Calculations on palmierite-type Ba₃Nb₂O₈ with r2SCAN yield an average volume per atom of 17.4 Å3/atom. Experimentally, Ba3Nb2O8 (R-3m) has a volume of 17.29 Å³/atom (diffraction).
With r2SCAN, we obtain for the lead hafnium oxide PbHfO₄ [P2/c] an average volume per atom of 13.0 Å3/atom.
Calculations on rock-salt scandium antimonide with r2SCAN yield an average volume per atom of 25.4 Å3/atom. Measurements on it find a volume of 24.87 Å³/atom (diffraction).
With r2SCAN, we obtain for Ti6AgIn [Amm2] an average volume per atom of 17.9 Å3/atom.
Calculations on YCuSn [P63mc] with r²SCAN+rVV10 yield an average volume per atom of 21.2 Å3/atom.
With r2SCAN, we obtain for Na₂TiMn₂As₂O₂ [I4/mmm] an average volume per atom of 14.9 Å3/atom.
Calculations on the lithium magnesium sulfide Li₂Mg₅S₆ [P4₂/nmc] with r2SCAN yield an average volume per atom of 21.0 Å3/atom.
Calculations on the niobium sulfide Nb₇S₈ [P6̄m2] with r2SCAN yield an average volume per atom of 16.5 Å3/atom.